Simulation summary

At the optB88-vdW level, Sn2Ge9Pb [P3m1] shows a formation enthalpy of 0.09 eV per atom. According to HLE17, ordered Mg0.25Cd0.75S [P-4m2, no. 115] has a calculated smallest direct gap of 2.590 eV. According to DFT (r2SCAN), TiYC [P4/nmm, no. 129] has an electronic DOS in a window of about ±0.2 eV centered on the Fermi energy of 0.717 states/eV per atom. At the N12 level, AlCuNiIr [F-43m, no. 216] (remark: without LO-TO splitting) shows a highest Γ-point phonon frequency of 317 cm⁻¹. According to DFT (PBEsol), In3Ag4Sn [P-6m2, no. 187] has a formation enthalpy of 0.06 eV per atom. At the DFT (PBEsol) level, RhReZr2 [P4/mmm, no. 123] shows an average volume per atom of 17.3 A^3/atom. According to Hartree-Fock, Ga2In5P3Sb4 [R3m, no. 160] has an average volume per atom of 30.5 A^3/atom. At the HSE12s level, Sc3As2 [R-3m, no. 166] shows an average volume per atom of 22.8 A^3/atom. As measured, Sc3As2 (Pnma) has a volume of 20.49 Å³/atom (diffraction). At the MACE-MPA-0 (machine-learned potential) level, SnInTi6 [P-6m2, no. 187] shows an average volume per atom of 18.0 A^3/atom. At the PET-OMAD-S (machine-learned potential) level, rocksalt magnesium oxide shows a K_0 of 163 GPa. When it is measured, the bulk modulus is 162.8 GPa (rock salt, single crystal, 300 K, Brillouin light scattering with XRD). According to DFT (LDA), ordered PdIn0.5Al0.5 [Fm-3m, no. 225] has a formation enthalpy of -0.67 eV per atom. According to PBEsol+D3, LaGeN2F [Cmcm] (-2.4% uniaxial strain along [100]) has a calculated electronic band gap of 1.25 eV.